{"compound": "1T-TaS₂", "method": "r2SCAN+D3(BJ)", "volume per atom [Å³/atom]": 19, "observed": "TaS2 (Fmm2): volume = 35.06 Å³/atom (diffraction)"}
{"compound": "RhAg", "space_group": "Pm3̄m, cubic", "method": "HSE06", "volume per atom [Å³/atom]": 16}
{"compound": "GaAl₃N₄", "space_group": "Amm2, orthorhombic", "system": "uniaxially strained by -1% along [100]", "method": "r2SCAN", "volume per atom [Å³/atom]": 11}
{"compound": "Ga₄Sb₃P", "space_group": "P4̄3m, cubic", "system": "uniaxially strained by -4.5% along [111]", "method": "LDA", "volume per atom [Å³/atom]": 25}